zinc-blende GaAs (F-43m); MACE-MPA-0 (machine-learned potential); volume: 24 Å³/atom [measured: volume 22.59 Å³/atom (diffraction)]
monoclinic MnFe2Co2 (C2/m); PBEsol; volume: 11 Å³/atom
hexagonal-diamond Ge (P63/mmc); r2SCAN; volume: 23 Å³/atom [measured: Ge (Fd-3m): volume 22.63 Å³/atom (298 K, diffraction)]
rhombohedral ordered Mg0.75Zn0.25O (R-3m); PET-OMAD-S+D3(BJ) (machine-learned potential); volume: 9 Å³/atom